First-principles data

Calculations on ZnWO4 in C2/c with r²SCAN and r²SCAN+rVV10 yield an ε(0) of 14. Measurements on ZnWO4 (P2/c) find a static permittivity of 15 (microwave permittivity).
Calculations on cubic hafnium disulfide (HfS2) in Fd-3m, No. 227 (calculated at 300 K) with r2SCAN meta-GGA yield a phonon frequency below which 50% of the heat is carried of 35 cm-1 and a phonon frequency below which 90% of the heat is carried of 69 cm-1.
Calculations on rhombohedral sodium lutetium sulfide (NaLuS2) in R-3m, No. 166 (calculated at 300 K) with r2SCAN meta-GGA yield a cubic-to-harmonic force ratio in percent at classical thermal displacements of 19, a percentage of the inverse lifetime of heat-carrying phonons due to four-phonon collisions of 9 and a tunnelling contribution as a percentage of thermal conductivity of 2.
With r²SCAN+rVV10, we obtain for tetragonal Ag2MgSiTe4 in I-42m, No. 121 a pressure shift rate of the highest-frequency vibrational mode of 6.8 cm-1/GPa, a Gruneisen parameter of the highest phonon mode of 0.89, a minimum mode Grüneisen parameter for frequencies at or above 50 cm-1 of -0.7 and a bulk modulus of 46 GPa.
Calculations on InSiO3 in P-31m (at 300 K) with r2SCAN meta-GGA yield an a-axis lattice thermal conductivity of a single 100 nm grain of 11 W/(m K), a b-axis lattice thermal conductivity of a single 100 nm grain of 11 W/(m K) and a c-axis lattice thermal conductivity of a single 100 nm grain of 4.5 W/(m K).
With r²SCAN+SOC, we obtain for mobile holes (h⁺) in orthorhombic LaCuMg2S4 in Cmcm, No. 63 a S at carrier concentration 1e+18 cm⁻³ and T = 600 K of 640 μV/K, a S at carrier concentration 1e+19 cm⁻³ and T = 600 K of 443 μV/K, a S at carrier concentration 1e+20 cm⁻³ and T = 600 K of 256 μV/K and a S at carrier concentration 1e+21 cm⁻³ and T = 600 K of 106 μV/K.
Calculations on mobile holes (h⁺) in rock-salt barium oxide with r²SCAN+SOC yield a S at carrier concentration 1e+18 cm⁻³ and T = 900 K of 835 μV/K, a S at carrier concentration 1e+19 cm⁻³ and T = 900 K of 637 μV/K, a S at carrier concentration 1e+20 cm⁻³ and T = 900 K of 440 μV/K and a S at carrier concentration 1e+21 cm⁻³ and T = 900 K of 252 μV/K.
With r²SCAN+U, we obtain for monoclinic TaVO4 in P2_1/c, No. 14 (calculated at 300 K) a κL of 12 W/(m K), a κ_lat without phonon-isotope scattering of 12 W/(m K), a lattice thermal conductivity at a grain size of 100 nm of 8.6 W/(m K), a phonon thermal diffusivity Dph of 4.2 mm²/s, a heat capacity at constant volume (Cv) of 2.80 MJ/(m³ K) and a heat-capacity-weighted anharmonic linewidth-to-frequency ratio in percent of 2.0.
Calculations on orthorhombic lithium zinc germanate (Li2ZnGeO4) in Pmn2_1, No. 31 with r2SCAN meta-GGA yield a computed electronic band gap of 3.8 eV.
With r²SCAN+U and HSE06, we obtain for tetragonal AlCrSbO6 in P4_2nm, No. 102 a frequency ω of the strongest infrared-active mode of 499 cm-1, an intensity of the strongest infrared line of 2937 km/mol, an IR intensity summed over all modes of 11075 km/mol and a highest polar longitudinal optical phonon frequency of 840 cm-1.
With r2SCAN meta-GGA, we obtain for triclinic Ho2Zn(SO4)2(TeO3)2 in P-1, No. 2 a volume of 13 Å³ per atom.
Calculations on conduction electrons in monoclinic Sr2AgSbO6 in P2_1/c, No. 14 with HSE06+SOC yield a S at carrier concentration 1e+18 cm⁻³ and T = 600 K of -800 μV/K, a S at carrier concentration 1e+19 cm⁻³ and T = 600 K of -602 μV/K, a S at carrier concentration 1e+20 cm⁻³ and T = 600 K of -403 μV/K and a S at carrier concentration 1e+21 cm⁻³ and T = 600 K of -201 μV/K.